{"formula": "NaAlPH", "sg": "P3m1", "xc": "r2SCAN+rVV10", "calculated density [g/cc]": 1.97, "E_hull (compound itself excluded from the hull) [meV/atom]": 20, "E_coh per atom [eV atom⁻¹]": 3.25}
{"formula": "CaZnO2", "sg": "R-3m", "xc": "r2SCAN meta-GGA", "LTC in the direction of easiest heat flow at room temperature from the phonon Boltzmann equation at the r2SCAN level [W/mK]": 4.45, "increase in κL from natural abundance to isotopically pure at room temperature in r2SCAN [%]": 0.71}
{"formula": "SrYScTe4", "sg": "P2/m", "case": "(110) surface", "xc": "r2SCAN meta-GGA", "surface energy γ [J/m2]": 0.42}
{"formula": "Ho3Ni6In2", "sg": "Im-3m", "xc": "r2SCAN meta-GGA", "average volume per atom [Å³/atom]": 16.9}
{"formula": "Sr3Ga3N5", "sg": "P-1", "xc": "r2SCAN with the gap of HSE06, with independent particles", "extinction coefficient k of the film at 532 nm": 0.00, "thin-film refractive index (n) at λ = 532 nm": 2.46}
{"formula": "X2-Sc2SiO5", "sg": "C2/c", "xc": "r2SCAN+rVV10", "shear modulus μ [GPa]": 66, "modulus of elasticity in tension [GPa]": 168}
{"formula": "tetragonal CaTiO3", "sg": "I4/mcm", "xc": "Meep, on r2SCAN with the gap of HSE06", "efficiency η of a metalens zone (λ = 532 nm) [%]": 47.3}
{"formula": "CaNdAl3O7", "sg": "Cmm2", "xc": "r2SCAN meta-GGA", "average volume per atom [Å³/atom]": 12.8}
{"formula": "wurtz-stannite Cu2ZnGeTe4", "xc": "HSE06 hybrid DFT", "computed band gap [eV]": 0.56}
{"formula": "MoGeSi", "sg": "P4/nmm", "xc": "r2SCAN meta-GGA", "calculated density [g/cc]": 7.66, "E_hull (compound itself excluded from the hull) [meV/atom]": 41, "E_coh per atom [eV atom⁻¹]": 5.00, "density of states at the Fermi energy [per eV per atom]": 0.08}
{"formula": "KTl(CN)4", "sg": "I41/a", "xc": "the Bethe-Salpeter equation for an X-ray absorption spectrum (on r2SCAN's bands)", "X-ray absorption cross section at the first maximum of the nitrogen K edge from the Bethe–Salpeter equation [Mb]": 9.91}
{"formula": "Heusler Co2FeSn", "sg": "Fm-3m", "case": "(110) surface", "xc": "r2SCAN meta-GGA", "work function Φ [eV]": 4.62}
{"formula": "16H polytype of CdI2", "sg": "P63mc", "measured": "CdI2 (phase not stated): cohesive energy 1.77 eV per atom; CdI2 (α (C6), P-3m1): density 5.67 g/cm³", "xc": "r2SCAN+rVV10", "calculated density [g/cc]": 5.65, "E_hull (compound itself excluded from the hull) [meV/atom]": -80, "E_coh per atom [eV atom⁻¹]": 2.12}
{"formula": "Al2GeS", "sg": "I-42d", "xc": "r2SCANh", "computed band gap [eV]": 1.92}
{"formula": "Ni3Sb4O6F6", "sg": "I-43m", "xc": "r2SCAN+U", "ΔHf [eV atom⁻¹]": -1.90}
{"formula": "YCo2Ge2", "sg": "I4/mmm", "xc": "r2SCAN+rVV10", "solar absorptance of a flat surface [%]": 48, "visible light transmission (VLT) at 10 nm film thickness [%]": 36, "LSPR quality factor −ε′/ε″ (λ = 633 nm)": 0.00, "reflectance at 633 nm [%]": 44}
{"formula": "CdPo", "sg": "F-43m", "measured": "volume 37.01 Å³/atom (diffraction)", "xc": "r2SCAN meta-GGA", "average volume per atom [Å³/atom]": 38.5}
{"formula": "TiW3N4", "sg": "Pm-3m", "xc": "Meep, on r2SCAN", "ER of the wire-grid polarizer (WGP) at 248 nm [dB]": 15.9, "TM transmittance of the wire-grid polarizer at 248 nm [%]": 43}
{"formula": "GeTe2", "sg": "I-42d", "measured": "GeTe2 (phase not stated): optical gap 0.84 eV (film, annealed at 80 °C, partly crystallised, Tauc plot)", "xc": "HSEsol", "computed band gap [eV]": 0.82}
{"formula": "Ti5O2", "sg": "C2/c", "xc": "r2SCAN+rVV10", "calculated density [g/cc]": 5.01, "E_hull (compound itself excluded from the hull) [meV/atom]": 16, "E_coh per atom [eV atom⁻¹]": 6.08, "density of states at the Fermi energy [per eV per atom]": 0.38}
{"formula": "Ca3Cu3Ga8", "sg": "Immm", "xc": "r2SCAN meta-GGA", "net magnetic moment μ [Bohr magnetons per atom]": 0.00}
{"formula": "PdAg5", "sg": "Cmmm", "xc": "r2SCAN meta-GGA", "ΔHf [eV atom⁻¹]": -0.05}
{"formula": "defect chalcopyrite ZnGa2Te4", "case": "temperature: 300", "xc": "HSE06 hybrid DFT", "HSE06 BTE lattice thermal conductivity κL in the best-conducting direction at room temperature [W/mK]": 5.99, "directionally averaged lattice thermal conductivity κL of the isotopically pure crystal at room temperature from the HSE06 phonon BTE [W/mK]": 5.37, "relative weight of the four-phonon channel in the scattering of phonons that carry heat, from HSE06-based Boltzmann transport at room temperature [%]": 8.8, "thermal-conductivity-weighted median phonon mean free path at room temperature from HSE06 BTE calculations [nm]": 95.3, "lattice thermal conductivity along the a axis at room temperature from the Boltzmann transport equation with HSE06 [W/mK]": 4.88, "lattice thermal conductivity κb at room temperature from HSE06 BTE calculations [W/mK]": 4.88}
{"formula": "cinnabar-type HgSe", "sg": "P3221", "xc": "r2SCAN's bands fitted to HSE06's (with spin-orbit coupling)", "band gap Eg used in the calculation (HSE06 including spin–orbit interaction, overlap counted as negative) [eV]": 1.23}